We ran r2SCAN+rVV10 on rhombohedral Ag2Ni3Pt2 (R-3m) and found that its average volume per atom is 14 Å^3/atom. We ran a hybrid's calculation of manganese's light (HSE06 ΔSCF on r2SCAN+U's structure, scaled to measurement) on cubic Ag3Cl8KZn2 (P-43m) and found that its Mn²⁺ emission energy is 2.39 eV. We ran r2SCAN on a neutral Ta vacancy in Mn2TaN3 (Cmc21) (Ta-rich) and found that its ΔE_f is 7.3 eV. We ran r2SCAN on tetragonal Nb4O (I4/mmm) and found that its bulk modulus B is 208 GPa. We ran r2SCAN on orthorhombic CCa2O4 (Pnma) and found that its formation energy from the elements is -2.6 eV/atom. We ran r2SCAN on rhombohedral C26Sc6Ti20W (R-3m) and found that its magnetization M is 0.0 μ_B/atom. We ran r2SCAN on Mn11Si5 (Amm2) and found that its magnetization M is 1.5 μ_B/atom. We ran r2SCAN+rVV10 on tetragonal HgSe4Ta28Te4 (P4mm) and found that its elongation of the crystal's equilibrium form is 1, its equilibrium morphology flatness is 10.06, its largest {hkl} Wulff area fraction is 84 %, its ⟨γ⟩_Wulff is 0.42 J/m^2 and its ECS sphericity is 0.44. When rhombohedral Mg3O8V3 (R-3m) is calculated with r2SCAN, the ρ_calc is 4.01 g/cm³, the energy above the lowest-energy combination of other phases is -1 meV/atom and the crystal binding energy relative to isolated atoms is 5.80 eV/atom. We ran RPBE on orthorhombic GeSr4Zn2 (Pnma) and found that its nitrogen adsorption energy calculated with the RPBE functional is -0.96 eV. We ran r2SCAN on a neutral vacant scandium site in monoclinic SSc2Se2 (C2/m) (μ_Sc at the Sc-rich limit) and found that its ΔE_f is 7.5 eV. We ran PBEsol on L10 IrTi and found that its average volume per atom is 15 Å^3/atom. As measured, it has a volume of 14.74 Å³/atom (diffraction). We ran PBEsol on tetragonal BeCd2O4Si (I-42m) and found that its formation energy from the elements is -1.8 eV/atom. When orthorhombic GeS2 (Ibam) is calculated with r2SCAN+rVV10, the average volume per atom is 26 Å^3/atom. Experimentally, GeS2 (I-42d) has a volume of 22.88 Å³/atom (diffraction). When cubic ClCu6O8Y (Fm-3m) is calculated with r2SCAN, the ρ_calc is 5.45 g/cm³, the energy above the lowest-energy combination of other phases is -27 meV/atom, the crystal binding energy relative to isolated atoms is 4.50 eV/atom and the electronic density of states at the Fermi level N(E_F) is 0.11 per eV per atom. We ran r2SCAN on monoclinic Au2GeP3 (Pc) and found that its bulk modulus B is 91 GPa. We ran r2SCAN+D4 on a (0001)-oriented surface of trigonal C12Ge2La3 (P-3m1) and found that its surface energy σ is 0.2 J/m^2. When tetragonal Al2I3P (I-42d) is calculated with HSE06, the theoretical band-gap energy is 2.9 eV. When KGaZrSe4 (C2/m) is calculated with HSE06, the theoretical band-gap energy is 1.1 eV. When a (103)-oriented surface of tetragonal Cu4Zn (I4/mmm) is calculated with r2SCAN+rVV10, the vacuum work function is 4.7 eV. We ran r2SCAN on tetragonal ordered Zr0.75Ti0.25O2 (I-42m) and found that its magnetization M is 0.0 μ_B/atom. We ran r2SCAN on a (010)-oriented surface of orthorhombic Ga3Ru3Ti (Cmcm) and found that its vacuum work function is 3.6 eV. We ran r2SCAN on Na4PtOS2 (Pbam) and found that its ρ_calc is 4.31 g/cm³, its energy above the lowest-energy combination of other phases is 102 meV/atom and its crystal binding energy relative to isolated atoms is 3.51 eV/atom. We ran HSE06 on monoclinic N6Sr3U2 (C2/m) and found that its theoretical band-gap energy is 2.6 eV. When rhombohedral IrKTe2 (R-3m) is calculated with r2SCAN+rVV10, the ρ_calc is 7.30 g/cm³, the energy above the lowest-energy combination of other phases is 51 meV/atom and the crystal binding energy relative to isolated atoms is 3.97 eV/atom. We ran HSE06 on cubic MoNa2O4 (Fd-3m) and found that its theoretical band-gap energy is 6.0 eV. Experiment gives it an optical gap of 4.57 eV (absorption edge from [F(R)hv]^2 plot, UV-Vis diffuse reflectance). When monoclinic CaNaO4Sb (P21/c) is calculated with r2SCAN, the magnetization M is 0.0 μ_B/atom. When a (10-10)-oriented surface of hexagonal Ge3Ni5V (P63/mcm) is calculated with r2SCAN, the vacuum work function is 4.8 eV. When trigonal Co2F6Sr (P-31m) is calculated with HSE06, the formation energy from the elements is -3.0 eV/atom. We ran RPBE on a (001)-oriented surface of tetragonal Al7Ga2 (P4/mmm) and found that its chlorine adsorption energy calculated with the RPBE functional is -0.40 eV. When BiO2 (C2/c) (ion: Li, by: interstitial, directions: 1) is calculated with r2SCAN (on a learned potential's structures, which DFT didn't relax again where its forces were small, with any size correction from that potential's own relaxations), the interstitial Li migration barrier along the lowest-energy path is 0.8 eV. When tetragonal BeO7Pb2Si2 (P-421m) is calculated with r2SCAN, the magnetization M is 0.0 μ_B/atom.